| Compound | Symmetry | System | Theory | Result | experimental value |
|---|---|---|---|---|---|
| cubic intermetallic Ta3Mo | Fm-3m | - | HSEsol | DOS within ~0.2 eV of EF 0.889 states/eV per atom; average Fermi velocity 7.134 10⁵ m/s | - |
| hexagonal intermetallic NiAl2 | P-62m | lattice fixed to that of IrAl2 | PBEsol | DOS within ~0.2 eV of EF 0.393 states/eV per atom | - |
| AgTlSe2 | R-3m | -1.2% biaxial strain in the (11-20) plane | WC | DOS within ~0.2 eV of EF 0.623 states/eV per atom; average Fermi velocity 5.641 10⁵ m/s | - |
| tetragonal intermetallic Pd2Au2Al | I4/mmm | - | PBEsol | DOS within ~0.2 eV of EF 0.294 states/eV per atom; G_VRH 36.78 GPa; E_Hill 103.2 GPa; elastic stiffness constant C11 208.7 GPa; elastic stiffness constant C12 154.3 GPa; elastic stiffness constant C13 168.8 GPa | - |
| tetragonal intermetallic Li4Cu | I4/mmm | - | HSE06 | DOS within ~0.2 eV of EF 0.358 states/eV per atom | - |
| Fe2PtPd | Cmmm | - | PBEsol+SOC | DOS within ~0.2 eV of EF 0.654 states/eV per atom; maximum spin magnetic moment on a single atom 2.847 μ_B; maximum absolute m_orb over all atomic sites 0.067 μ_B | - |
| cubic intermetallic Mg2ScPd | F-43m | - | PBEsol | DOS within ~0.2 eV of EF 0.860 states/eV per atom; average Fermi velocity 3.551 10⁵ m/s; G_VRH 26.52 GPa; E_Hill 71.17 GPa; elastic stiffness constant C11 92.45 GPa; elastic stiffness constant C12 66.25 GPa | - |
| Zn2GaAl2 | P2/m | on the lattice of Mg2GaAl2 | HSE06 | DOS within ~0.2 eV of EF 0.368 states/eV per atom | - |
| MnCuGa | P63/mmc | - | PBEsol | DOS within ~0.2 eV of EF 0.580 states/eV per atom; DOS spin polarization near EF -32.46 %; G_VRH 72.40 GPa; E_Hill 184.4 GPa; elastic stiffness constant C11 251.6 GPa; elastic stiffness constant C12 103.9 GPa | - |
| tetragonal intermetallic BaMg2In2 | I4/mmm | lattice fixed to that of BaMg2Au2 | r2SCAN | DOS within ~0.2 eV of EF 0.572 states/eV per atom | - |
| tetragonal intermetallic MgNb2Ir3 | P4/mmm | - | mBEEF | DOS within ~0.2 eV of EF 0.729 states/eV per atom | - |
| TiAgCu2 | I4/mmm | on the lattice of TiRhCu2 | r2SCAN | DOS within ~0.2 eV of EF 0.731 states/eV per atom; average Fermi velocity 2.771 10⁵ m/s; polarization-averaged intraband plasma energy 3.989 eV; intraband plasma energy for polarisation parallel to the basal plane 4.670 eV; product of resistivity and electron mean free path, averaged over directions 12.06 10⁻¹⁶ Ω m²; product of resistivity and electron mean free path in the ab plane 9.091 10⁻¹⁶ Ω m² | - |
| rhombohedral PtGe4S2Se3 | R3m | - | r2SCAN | DOS within ~0.2 eV of EF 0.417 states/eV per atom | - |
| MgZrPdZn | F-43m | - | MS2 | DOS within ~0.2 eV of EF 0.493 states/eV per atom; average Fermi velocity 4.038 10⁵ m/s | - |
| orthorhombic intermetallic TiRhPdCu | Pmmm | - | PBEsol | DOS within ~0.2 eV of EF 0.244 states/eV per atom; average Fermi velocity 3.441 10⁵ m/s; G_VRH 94.71 GPa; E_Hill 246.9 GPa; Poisson's ratio νH in the Hill approximation 0.304; speed of sound (longitudinal, polycrystalline) 5.830 km s⁻¹ | - |
| Hf2PtPd | Cmmm | on the lattice of Ti2PtPd | vdW-DF-cx | DOS within ~0.2 eV of EF 0.697 states/eV per atom; average Fermi velocity 6.016 10⁵ m/s | - |
| ReMoS3Te | P3m1 | - | r²SCAN+D3(BJ) | DOS within ~0.2 eV of EF 0.392 states/eV per atom | - |
| trigonal NbHfSe2Te2 | P-3m1 | lattice fixed to that of HfTiSe2Te2 | r²SCAN-L | DOS within ~0.2 eV of EF 0.571 states/eV per atom | - |
| cubic intermetallic SrPt4Ag | F-43m | - | MS-B86bl | DOS within ~0.2 eV of EF 0.550 states/eV per atom | - |
| monoclinic intermetallic Mg2Cd | C2/c | lattice fixed to that of Mg2Rh | WC | DOS within ~0.2 eV of EF 0.290 states/eV per atom | - |
| Fe3Ge | Fm-3m | +1% biaxial strain in the (110) plane | LDA | DOS within ~0.2 eV of EF 0.870 states/eV per atom; average Fermi velocity 2.506 10⁵ m/s; DOS spin polarization near EF -23.44 %; maximum spin magnetic moment on a single atom 2.520 μ_B | unstrained Fe3Ge (Pm-3m): ordered moment = 2.2 μB (for Fe, by magnetisation measurements) |
| Hf4AlN2Te | P-6m2 | - | LDA | DOS within ~0.2 eV of EF 0.389 states/eV per atom | - |
| Hf2Ti2O | P4/mmm | -1% uniaxial strain along [110] | rSCAN | DOS within ~0.2 eV of EF 0.725 states/eV per atom; strain energy 1.246 meV atom⁻¹; axial stress under uniaxial loading (tensile positive) -2.266 GPa | - |
| A15 Nb3Si | - | - | optB86b-vdW | DOS within ~0.2 eV of EF 1.355 states/eV per atom | - |